Computed values

formula, symmetry, system, theory, result, expt.
Mo₂S₃Se, No. 160, (0001) in-plane biaxial strain of -1%, PBE+D3(BJ), unit cell dimension a 3.152 Å; c-axis length 36.58 Å; density ρ 5.809 g/cm3; average distance from each atom to its closest neighbor 2.415 Å; minimum distance from S to its nearest neighbors 2.389 Å; distance from sulfur to the furthest atom in its first coordination sphere 2.400 Å, -
Cu₆TaNbTe₈, No. 111, (110) in-plane biaxial strain of -1.6%, PBEsol, unit cell dimension a 5.843 Å; c-axis length 11.53 Å; density ρ 7.072 g/cm3; average distance from each atom to its closest neighbor 2.571 Å; minimum distance from Nb to its nearest neighbors 2.643 Å; distance from niobium to the furthest atom in its first coordination sphere 2.922 Å, -
Li₂TaNbO₆, No. 12, +2.4% uniaxial strain parallel to [100], PBEsol, unit cell dimension a 5.158 Å; b-axis lattice constant 9.508 Å; c-axis length 10.12 Å; density ρ 5.271 g/cm3; average distance from each atom to its closest neighbor 1.980 Å; minimum distance from Nb to its nearest neighbors 1.957 Å, -
Sb2OTe2, -, sheet, PBE, unit cell dimension a 4.303 Å; b-axis lattice constant 11.36 Å; average distance from each atom to its closest neighbor 2.501 Å; thickness between the outermost atoms 4.153 Å; minimum distance from Te to its nearest neighbors 2.787 Å; distance from tellurium to the furthest atom in its first coordination sphere 3.076 Å, -
face-centered cubic Co, -, ferromagnetic, PBE, unit cell dimension a 3.529 Å; density ρ 8.905 g/cm3; average distance from each atom to its closest neighbor 2.496 Å, "Co (β, fcc (A1), Fm-3m): density 8.7 g/cm³ (291 K); Co (γ (β), face-centered cubic, Fm-3m): a = 3.544 Å"
CsAgO, No. 139, pressurized to 6 GPa, PBEsol, unit cell dimension a 9.485 Å; c-axis length 5.828 Å; density ρ 6.505 g/cm3; average distance from each atom to its closest neighbor 2.267 Å; minimum distance from Cs to its nearest neighbors 2.774 Å; distance from cesium to the furthest atom in its first coordination sphere 2.917 Å, "CsAgO (I4/mmm) at ambient pressure: a = 10.243, c = 6.168 Å (diffraction); CsAgO (KAgO type, I-4) at ambient pressure: density 5.1 g/cm³ (directly measured density)"
Ag₂TiMoO₆, No. 123, -, PBE, unit cell dimension a 3.900 Å; c-axis length 7.872 Å; density ρ 6.317 g/cm3; average distance from each atom to its closest neighbor 2.061 Å, -
MoPBr, P-6m2, -, rVV10, unit cell dimension a 3.299 Å; c-axis length 12.54 Å; density ρ 5.812 g/cm3; average distance from each atom to its closest neighbor 2.576 Å, -
In2Al2NAs3, Pm, -1.2% uniaxial strain along [100], LDA, unit cell dimension a 5.348 Å; b-axis lattice constant 3.818 Å; c-axis length 8.057 Å; density ρ 5.273 g/cm3; average distance from each atom to its closest neighbor 2.247 Å; minimum distance from As to its nearest neighbors 2.408 Å, -
TiNb₃Co₄, No. 123, (001) in-plane biaxial strain of +1%, PBE, unit cell dimension a 6.180 Å; c-axis length 3.010 Å; density ρ 8.122 g/cm3; average distance from each atom to its closest neighbor 2.624 Å; minimum distance from Nb to its nearest neighbors 2.654 Å; distance from niobium to the furthest atom in its first coordination sphere 3.090 Å, -
SiIn, No. 119, -, PBE, unit cell dimension a 5.390 Å; c-axis length 2.980 Å; density ρ 5.481 g/cm3; average distance from each atom to its closest neighbor 2.796 Å; shortest interatomic distance involving In 2.796 Å, -
Cd₃In, No. 221, -, PBEsol, unit cell dimension a 4.446 Å; density ρ 8.540 g/cm3; average distance from each atom to its closest neighbor 3.144 Å, -
HfZrC2, R-3m, at 10 GPa, PBE, unit cell dimension a 3.265 Å; c-axis length 15.99 Å; density ρ 9.914 g/cm3; average distance from each atom to its closest neighbor 2.303 Å; minimum distance from Zr to its nearest neighbors 2.319 Å; distance from zirconium to the furthest atom in its first coordination sphere 2.319 Å, -
beta-AgVO₃, No. 8, -, PBE+U, unit cell dimension a 18.46 Å; b-axis lattice constant 3.624 Å; c-axis length 8.125 Å; conventional unit cell angle β 104.9 deg, "a = 18.106, b = 3.579, c = 8.043 Å (single crystal, single-crystal X-ray diffraction, on the paper's own axes)"
LaPt₂B, No. 180, (0001) in-plane biaxial strain of +4.5%, PBE, unit cell dimension a 5.814 Å; c-axis length 7.514 Å; density ρ 12.23 g/cm3; average distance from each atom to its closest neighbor 2.387 Å; minimum distance from La to its nearest neighbors 3.063 Å; distance from lanthanum to the furthest atom in its first coordination sphere 3.514 Å, "unstrained LaPt2B (P6222): a = 5.522, c = 7.898 Å (diffraction)"
PtNi₃, No. 47, +0.8% uniaxial strain parallel to [010], PBEsol, unit cell dimension a 2.592 Å; b-axis lattice constant 3.546 Å; c-axis length 5.093 Å; density ρ 13.17 g/cm3; average distance from each atom to its closest neighbor 2.468 Å; minimum distance from Ni to its nearest neighbors 2.410 Å, -
Ti₂AlC MAX phase, No. 194, pressurized to 3 GPa, PBE, unit cell dimension a 3.046 Å; c-axis length 13.63 Å; density ρ 4.084 g/cm3; average distance from each atom to its closest neighbor 2.291 Å; minimum distance from Al to its nearest neighbors 2.866 Å; distance from aluminum to the furthest atom in its first coordination sphere 3.046 Å, "Ti2AlC (211 MAX phase, P63/mmc) at ambient pressure: density 4.1 g/cm³; Ti2AlC (H phase, Cr2AlC type, P63/mmc) at ambient pressure: a = 3.06, c = 13.62 Å"
Hf₃TiO₈, No. 21, -, PBE, unit cell dimension a 5.587 Å; b-axis lattice constant 10.40 Å; c-axis length 5.593 Å; density ρ 7.272 g/cm3; average distance from each atom to its closest neighbor 2.017 Å, -
NiAl7, I4/mmm, +2.4% biaxial strain in the (001) plane, PBEsol, unit cell dimension a 4.015 Å; c-axis length 15.40 Å; density ρ 3.312 g/cm3; average distance from each atom to its closest neighbor 2.720 Å; minimum distance from Ni to its nearest neighbors 2.680 Å; distance from nickel to the furthest atom in its first coordination sphere 2.839 Å, -
Ni₈GeSi₇, No. 8, -, PBEsol, unit cell dimension a 11.12 Å; b-axis lattice constant 6.666 Å; c-axis length 5.175 Å; density ρ 6.399 g/cm3; average distance from each atom to its closest neighbor 2.273 Å; conventional unit cell angle β 90.07 deg, -
W₂Mo₂S₇Se, -, freestanding sheet, PBE, unit cell dimension a 3.201 Å; b-axis lattice constant 11.09 Å; average distance from each atom to its closest neighbor 2.424 Å; thickness between the outermost atoms 3.342 Å; minimum distance from Mo to its nearest neighbors 2.411 Å; distance from molybdenum to the furthest atom in its first coordination sphere 2.536 Å, -
Pb3GeO4, Cm, at 3 GPa, rev-vdW-DF2, unit cell dimension a 4.952 Å; b-axis lattice constant 4.862 Å; c-axis length 11.10 Å; density ρ 9.429 g/cm3; average distance from each atom to its closest neighbor 2.127 Å, -
MnCoB8, P2/m, -1.5% biaxial strain in the (001) plane, PBE, unit cell dimension a 4.543 Å; b-axis lattice constant 2.905 Å; c-axis length 5.360 Å; density ρ 4.704 g/cm3; average distance from each atom to its closest neighbor 1.778 Å; minimum distance from Mn to its nearest neighbors 2.007 Å, -
SnO, No. 31, +0.5% uniaxial strain parallel to [001], PBE+D3(BJ), unit cell dimension a 3.348 Å; density ρ 6.016 g/cm3; average distance from each atom to its closest neighbor 2.153 Å; minimum distance from O to its nearest neighbors 2.153 Å; average Poisson strain -0.103 %, "unstrained SnO (tetragonal, P4/nmm): density 6.45 g/cm³ (298 K)"